Task: estimate the r2SCAN result for Lu12Zr10GeSiO42 (P1).
Answer: V/N 14.2 Å³/atom

Task: estimate the r2SCAN result for Rb3Ti8O8N4 (P-3m1).
Answer: V/N 12.4 Å³/atom

Task: estimate the r2SCAN result for Nd2Se3 (Pnma).
Answer: V/N 26.9 Å³/atom

Task: estimate the r²SCAN+rVV10 result for (CO2)2(SO3) (P21).
Answer: V/N 14.0 Å³/atom

Task: estimate the r²SCAN+rVV10 result for ZnTe2 (P-421m).
Answer: V/N 31.4 Å³/atom

Q: What does HSE06 give for Ca6La5InGa18O6S36 (P1)?
A: The V/N is 22.0 Å³/atom.

Task: estimate the r2SCAN result for Hf2NiGe2PS (P4/nmm).
Answer: V/N 15.9 Å³/atom

Task: estimate the r2SCAN result for ZnRuF7 (Imma).
Answer: V/N 15.1 Å³/atom

Q: What does r2SCAN give for Zr3N4 (C2/m)?
A: The V/N is 13.6 Å³/atom.
Experiment gives Zr3N4 (I-43d) a volume of 10.94 Å³/atom (diffraction).

Task: estimate the r2SCAN result for Sn2Mo3O8 (R3m).
Answer: V/N 15.7 Å³/atom

Task: estimate the r2SCAN result for CsRbSc6Hf8N16 (P2/m).
Answer: V/N 12.7 Å³/atom

Task: estimate the r2SCAN result for Cs3LuAs2 (Ibam).
Answer: V/N 42.5 Å³/atom

Q: What does r2SCAN give for perovskite NaUO3?
A: The V/N is 14.1 Å³/atom.
Measurements on it find a volume of 14.14 Å³/atom (diffraction).

Q: What does HSE06 give for rock-salt BaS (Fm-3m)?
A: The V/N is 32.9 Å³/atom.
Experimentally, it has a volume of 32.58 Å³/atom (diffraction).

Task: estimate the r²SCAN+rVV10 result for SrY2Te4 (R-3m).
Answer: V/N 35.2 Å³/atom

Q: What does r²SCAN+rVV10 give for Y5GaS4 (Cmcm)?
A: The V/N is 21.4 Å³/atom.

Task: estimate the r²SCAN+U+rVV10 result for Cr4O5F2 (P1).
Answer: V/N 10.2 Å³/atom

Task: estimate the r²SCAN+U result for RaNiP2O7 (P21/c).
Answer: V/N 13.9 Å³/atom

Task: estimate the r2SCAN result for Hf3Zr3Os4Hg3 (R3m).
Answer: V/N 19.0 Å³/atom

Q: What does r2SCAN give for YMgCo4 (F-43m)?
A: The V/N is 14.4 Å³/atom.

Q: What does r2SCAN give for ScTaC (R-3m)?
A: The V/N is 15.3 Å³/atom.

Task: estimate the r²SCANh result for Mg23Cd7AuGaO32 (Cm).
Answer: V/N 12.8 Å³/atom

Q: What does r2SCAN give for ZrNbSi (Pnma)?
A: The V/N is 18.1 Å³/atom.

Q: What does r2SCAN give for PaPt5Al (P4/mmm)?
A: The V/N is 17.2 Å³/atom.